MnVO3 [No. 148], external pressure of 1.5 GPa / DFT-PBE / volume 10.2 Å³ per atom
InGa2AlAs4 [R3m], -3% uniaxial strain along [0001] / PBE+D4 / volume 24.0 Å³ per atom
In2MnPbTe4 [I-42m] / PET-OMat-S (machine-learned potential) / volume 31.4 Å³ per atom
Ni2GeSi [No. 31] / PET-MAD-S 1.6 (machine-learned potential) / volume 12.6 Å³ per atom
LuY2O4Cl [No. 123], external pressure of 9 GPa / PET-OMAD-S (machine-learned potential) / volume 14.4 Å³ per atom
CrVO3 [No. 161], +1% biaxial strain parallel to (0001) / DFT-PBEsol / volume 9.4 Å³ per atom
cubic LaAlO3 / DFT-PBE / volume 11.1 Å³ per atom [measured: volume 11.11 Å³/atom (diffraction)]
NbAl2 [No. 139], external pressure of 9 GPa / PET-OMat-S (machine-learned potential) / volume 15.5 Å³ per atom
Sn3S2Se [No. 164] / DFT (r2SCAN) / volume 25.3 Å³ per atom
LiNbO3-type ZnTiO3 [No. 161], +0.5% uniaxial deformation along [1-100] / rigid-ion Morse (force field) / volume 10.1 Å³ per atom
Cu6AlSn [No. 25], -1.5% uniaxial deformation along [001] / SevenNet-0 (machine-learned potential) / volume 13.4 Å³ per atom
AgIn2Bi [No. 123] / PET-OMat-S (machine-learned potential) / volume 26.4 Å³ per atom
PbSnSeTe [No. 160], external pressure of 2 GPa / DFT (LDA) / volume 27.8 Å³ per atom
Hf3Co4Ni2Si6 [C2/m] / PET-OMat-S (machine-learned potential) / volume 13.4 Å³ per atom
SnSi2Ge3 [C222], +2% biaxial strain in the (001) plane / PET-OMat-S (machine-learned potential) / volume 24.9 Å³ per atom
ZrTa6C7 [R-3m], -1% uniaxial strain along [0001] / DFT-PBEsol / volume 11.1 Å³ per atom
AlB5P6 [P-62m] / MACE-MPA-0+D3(BJ) (machine-learned potential) (remark: doubtful: it relaxed to a cell whose proportions differ from the given one's by over 8%) / volume 17.1 Å³ per atom
beta-Cr2N [No. 162], +1.5% biaxial strain parallel to (0001) / DFT-PBEsol / volume 9.5 Å³ per atom [measured: unstrained Cr2N (P-31m): volume 9.97 Å³/atom (diffraction)]
V2W3C2N3 [Pm] / SevenNet-l3i5 (machine-learned potential) / volume 9.9 Å³ per atom
ScAlN2 [No. 123] / DFT (LDA) / volume 9.7 Å³ per atom
MnFePt2 [No. 119], -1% uniaxial deformation along [001] / MACE-MPA-0 (machine-learned potential) / volume 14.3 Å³ per atom
Sc2In3GaN6 [No. 99] / DFT-PBE / volume 12.1 Å³ per atom
Au7GeSi [No. 156] / MACE-MPA-0 (machine-learned potential) / volume 18.0 Å³ per atom
paraelectric LiTaO3, +1.5% biaxial strain parallel to (0001) / DFT-PBEsol / volume 10.8 Å³ per atom [measured: unstrained LiTaO3 (R3c): volume 10.56 Å³/atom (diffraction)]